According to HSEsol, tetragonal CsAuCl3 perovskite (space group I4/mmm) has a theoretical energy gap of 1.6 eV. At the HLE17 level, Tl2Hg3Se4 (space group C2/c, #15) (cell and ions relaxed in r2SCAN+rVV10) shows a theoretical energy gap of 1.5 eV. In experiments on Tl2Hg3Se4 (C2/c), the optical gap is 1.57 eV (at an unstated temperature). At the r2SCAN+D4 level, Ba3Bi2TeO9 (space group P-3c1) shows a theoretical energy gap of 2.6 eV. At the hybrid DFT (HSE06) level, Ca2Ge (space group Pnma) shows a theoretical energy gap of 0.8 eV. At the r2SCAN0 level, mercuric chloride (space group Pnma, #62) (cell and ions relaxed in r2SCAN+rVV10) shows a theoretical energy gap of 5.1 eV. As measured, it has a band gap of 4.4 eV. At the DFT-PBEsol level, rock-salt PbSe (space group Fm-3m) shows a theoretical energy gap of 0.1 eV. Experimentally, it has a band gap of 0.26 eV (halite, 298 K). At the G₀W₀@r2SCAN+U with spin-orbit coupling level, stannite copper cobalt tin sulfide (with r2SCAN cell and atomic positions) shows a theoretical energy gap of 1.1 eV. According to evGW0, monoclinic hafnium oxide (space group P2_1/c, #14) (with r2SCAN cell and atomic positions) has a theoretical energy gap of 6.4 eV. As measured, it has a band gap of 6.0 eV (monoclinic, approximate). According to G₀W₀@r2SCAN, plus r2SCAN's shift by spin-orbit coupling, NaBaP3O9 (space group P212121) (on the r2SCAN structure) has a theoretical energy gap of 9.3 eV. According to PBE0, Bi3O4Cl (space group C2/c) (on the r2SCAN structure) has a theoretical energy gap of 4.3 eV. As measured, Bi3O4Cl (C2/c) has a band gap of 3.16 eV (powder, optical absorption edge). According to hybrid DFT (HSE06), gadolinium oxide (space group Ia-3, #206) (with r2SCAN cell and atomic positions) has a theoretical energy gap of 5.2 eV. Experiment gives Gd2O3 (Ia-3) a band gap of 5.2 eV. At the r2SCANh level, NaSc(SeO3)2 (space group Pnma, #62) shows a theoretical energy gap of 5.2 eV. When it is measured, the optical gap is 5.5 eV (298 K, UV-vis diffuse reflectance). At the LC-ωPBE level, cesium arsenide (space group P6_3cm, #185) (cell and ions relaxed in r2SCAN+rVV10) shows a theoretical energy gap of 4.7 eV. According to QSGW, CdSc2S4 (space group Fd-3m) (on the r2SCAN structure) has a theoretical energy gap of 2.9 eV. Experiment gives it an optical gap of 2.3 eV (spinel, optical absorption). According to PBE0, layered lithium cobalt oxide (space group R-3m, #166) (using the r2SCAN+U-optimized structure) has a theoretical energy gap of 5.0 eV. At the HSE06+D3 level, BaHgS2 (space group Pmc2_1, #26) shows a theoretical energy gap of 2.0 eV. At the DFT (LDA) level, CaCl2-type calcium bromide shows a theoretical energy gap of 4.3 eV. According to r2SCANh, gamma-tin nitride (with r2SCAN cell and atomic positions) has a theoretical energy gap of 1.6 eV. Experimentally, it has a band gap of 1.6 eV (γ, spinel, direct, approximate). According to hybrid DFT (HSE06), Pb5S2I6 (space group C2/m, #12) has a theoretical energy gap of 2.5 eV. When Pb5S2I6 (C2/m) is measured, the band gap is 1.73 eV (diffuse reflectance). According to G₀W₀@r2SCAN, Tl2Te3 (space group Cc) (on the r2SCAN+rVV10 structure) has a theoretical energy gap of 0.8 eV. When Tl2Te3 (C2/c) is measured, the band gap is 0.68 eV. According to DFT (r2SCAN), beta-UO3 (space group P21) has a theoretical energy gap of 1.7 eV. In the lab, UO3 (P21) shows a band gap of 2.17 eV (experimental value quoted from Idriss). According to B3LYP, cristobalite-like boron phosphate (with r2SCAN cell and atomic positions) has a theoretical energy gap of 9.8 eV. According to HSEsol, pyrochlore lanthanum hafnate (space group Fd-3m, #227) has a theoretical energy gap of 5.9 eV. In the lab, La2Hf2O7 (Fd-3m) shows a band gap of 5.6 eV (film, photoconductivity). At the r2SCANh level, stephanite (Ag5SbS4) shows a theoretical energy gap of 1.6 eV. In experiments on it, the band gap is 1.6 eV (stephanite). According to PBE0, Tl2BiP2S7 (space group C2/c, #15) (cell and ions relaxed in r2SCAN+rVV10) has a theoretical energy gap of 3.5 eV. According to hybrid DFT (HSE06), rutile zinc fluoride (space group P4_2/mnm, #136) has a theoretical energy gap of 6.1 eV. Experiment gives it a band gap of 7.0 eV. According to G₀W₀@PBE, orthorhombic iodine (space group Cmce, #64) (cell and ions relaxed in r2SCAN+rVV10) has a theoretical energy gap of 1.8 eV. In the lab, I (Cmce) shows a band gap of 1.3 eV. At the HSE06+D3 level, tetragonal platinum(II) sulfide shows a theoretical energy gap of 1.7 eV. As measured, it has a band gap of 0.64 eV (thermal gap). At the LC-ωPBE level, monoclinic strontium chromate (with r2SCAN cell and atomic positions) shows a theoretical energy gap of 9.8 eV. When SrCrO4 (P21/c) is measured, the band gap is 2.44 eV. At the DD-RSH-CAM with spin-orbit coupling level, ZnCo2O4 (space group Fd-3m) (on the r2SCAN+U structure) shows a theoretical energy gap of 5.8 eV. Experiment gives ZnCo2O4 (Fd-3m) an optical gap of 2.26 eV (film, optical transmission). At the CAM-B3LYP level, Cs3Cu2I5 (space group Pnma) (on the r2SCAN+rVV10 structure) shows a theoretical energy gap of 6.6 eV. In the lab, it shows an optical gap of 4.1 eV (300 K, lowest peak of the photoluminescence excitation spectrum). According to CAM-B3LYP, Ba2BiInS5 (space group Cmc21) (on the r2SCAN+rVV10 structure) has a theoretical energy gap of 4.8 eV. Experimentally, it has a band gap of 1.55 eV (UV-vis-NIR optical absorption).